Computed values

formula; space group; measured; functional; volume [Å³ per atom]
ordered Hg0.5Zn0.5S; No. 156; -; Stillinger-Weber (force field); 22
zinc-blende gallium phosphide; No. 216; volume 20.24 Å³/atom (diffraction); GFN1-xTB (tight binding); 23
V3Bi3N8; No. 6; -; PBE; 17
Hf2Si3C3Sn2; No. 160; -; rev-vdW-DF2; 17